Computed values

Formula  Symmetry  System  experimental value  Functional  Result
rhombohedral ordered Hf₀.₆Zr₀.₄C  No. 166  under uniaxial strain of +1% in the [0001] direction  -  DFT (PBEsol)  lattice constant a 3.268 Å; lattice constant c 40.51 Å; density 10.34 g/cm³; mean distance to the nearest neighbour 2.317 Å; shortest distance from Zr to its first shell of neighbours 2.331 Å; longest distance from Zr to its first shell of neighbours 2.335 Å
monoclinic GaTaAs₂Br₂  No. 6  at p = 1 GPa  -  PBE+D3(BJ)  lattice constant a 5.772 Å; lattice constant b 3.573 Å; lattice constant c 6.499 Å; density 6.962 g/cm³; mean distance to the nearest neighbour 2.584 Å
In3GaTe4  I422  -  -  r2SCAN meta-GGA  lattice constant a 8.468 Å; lattice constant c 7.186 Å; density 5.958 g/cm³; mean distance to the nearest neighbour 3.019 Å; shortest distance from Te to its first shell of neighbours 2.830 Å; longest distance from Te to its first shell of neighbours 2.830 Å
ilmenite-type ZnMnO₃  -  -  a = 4.961, c = 13.788 Å (295 K)  PBE+U  lattice constant a 5.047 Å; lattice constant c 13.96 Å